1. ZrSSe [Pmn21, orthorhombic], same cell size and shape as TiSSe: r²SCAN+rVV10 (remark: without LO-TO splitting) highest phonon wavenumber at q = 0 (without LO–TO splitting) 372 cm⁻¹
2. chalcopyrite AgGaSe2 [I-42d, tetragonal], +2.4% axial strain along [110] at fixed cross-section: DFT-HSE06 calculated energy band gap 1.34 eV; vs experiment: unstrained AgGaSe2 (I-42d): band gap = 1.79 eV
3. Ni3In2Sn [P6/mmm]: r²SCAN+rVV10 enthalpy of formation -0.23 eV atom⁻¹
4. Hf4IrAu [P4/mmm], +3% uniaxial strain along [001], other dimensions held: r²SCAN-L density of states N(E) averaged over approximately EF ± 0.2 eV 0.530 states/eV per atom, strain-induced change in total energy 9.481 meV/atom, stress along the uniaxial loading direction (positive for tension) 5.312 GPa
5. CdZn3S2Se2 [Cmm2]: PET-OMat-S+D3(BJ) (machine-learned potential) atomic volume 22.4 Å3/atom
6. LuScO3 [P21/m, monoclinic]: DFT-r2SCAN electron band mass 1.30 mₑ
7. CrSe2 [Cmcm, orthorhombic]: r²SCAN+rVV10 max. Γ phonon freq. (computed cell) 407.6 cm⁻¹
8. MoRu5 [P-62m]: DFT-r2SCAN phonon-limited basal-plane resistivity at room temperature 14.75 micro-ohm cm, ρc (phonon-limited, 300 K) 16.03 micro-ohm cm, electron-phonon coupling constant λ 0.452, conduction-electron mean free path at room temperature 5.881 nm
9. ZnGa2SiAs4 [I-42m, tetragonal], under biaxial strain of +2% in the (100) plane: PET-OMAD-S (machine-learned potential) (remark: without LO-TO splitting) highest phonon wavenumber at q = 0 (without LO–TO splitting) 365 cm⁻¹
10. FeCr2S4 [C2/m, monoclinic], under biaxial strain of -0.8% in the (001) plane: DFT (LDA) density of states N(E) averaged over approximately EF ± 0.2 eV 0.720 states/eV per atom
11. CoMo3 [Immm, orthorhombic]: r²SCAN+rVV10 enthalpy of formation 0.17 eV atom⁻¹
12. MgGa2TeSe3 [P1, triclinic]: DFT-PBEsol enthalpy of formation -0.67 eV atom⁻¹
13. rutile SnO2, P = 10 GPa: PET-OMat-S (machine-learned potential) Tr(κL)/3 at room temperature 36.60 W/(m K), lattice contribution to the thermal conductivity normal to the c axis at room temperature 31.41 W/(m K), c-axis component of the lattice thermal conductivity tensor at room temperature 46.97 W/(m K), orientation-averaged phonon thermal conductivity at room temperature for isotopically pure material 38.48 W/(m K); vs experiment: SnO2 (P42/mnm) at ambient pressure: thermal conductivity = 0.295 W/(cm K) (ceramic, 338.2 K, 98 wt% SnO2, bulk density 6.5 g/cm3), thermal conductivity = 98 W/(m K) (along c, 300 K); SnO2 (rutile, P42/mnm) at ambient pressure: thermal conductivity = 55 W/(m K) (in the basal plane)
14. AgCuSc2Se4 [I-42m, tetragonal], uniaxially strained by +0.75% along [001]: HISS+SOC calculated lowest direct band-gap energy E_dir 2.655 eV
15. ScNb2Al4 [I4/mmm, tetragonal]: DFT-HSE06 (remark: without LO-TO splitting) highest phonon wavenumber at q = 0 (without LO–TO splitting) 416 cm⁻¹
16. Rb2TlPO4 [Imm2, orthorhombic]: DFT-r2SCAN (remark: without LO-TO splitting) highest phonon wavenumber at q = 0 (without LO–TO splitting) 1017 cm⁻¹
17. TaPd2 [Immm, orthorhombic]: WC density of states N(E) averaged over approximately EF ± 0.2 eV 0.590 states/eV per atom, mean Fermi velocity ⟨vF⟩ 5.165 10⁵ m/s
18. TiAg [Pmma]: DFT-HSE06 (remark: without LO-TO splitting) highest phonon wavenumber at q = 0 (without LO–TO splitting) 219 cm⁻¹
19. GaAlP2 [R3m], -0.75% biaxial strain in the (0001) plane: GFN1-xTB (tight binding) atomic volume 21.7 Å3/atom
20. NaCl-type InTe, uniaxially strained by -2% along [111]: DFT-PBEsol lowest optical phonon frequency at Γ (imaginary shown as negative) 90.41 cm⁻¹
21. Ba2SrSnO [P4/mmm, tetragonal]: DFT (LDA) (remark: doubtful: it includes the strain energy of another functional's geometry) ΔE_mix vs. Pm-3m Ba3SnO and Pm-3m Sr3SnO 23.37 meV/atom
22. BeZnTe2 [P3m1, trigonal]: DFT-PBEsol elastic modulus C13 27.67 GPa, elastic modulus C33 122.1 GPa, elastic modulus C44 24.91 GPa, Hill-averaged Poisson ratio 0.270, longitudinal sound velocity vl (polycrystalline) 4.170 km/s, transverse sound velocity vt of the polycrystalline aggregate 2.342 km/s
23. half-Heusler NbIrGe, uniaxially strained by -3% along [111]: DFT-PBEsol strain-induced change in total energy 13.30 meV/atom, stress along the uniaxial loading direction (positive for tension) -7.905 GPa
24. HgSnBiSb [I212121, orthorhombic]: AM05 density of states N(E) averaged over approximately EF ± 0.2 eV 0.120 states/eV per atom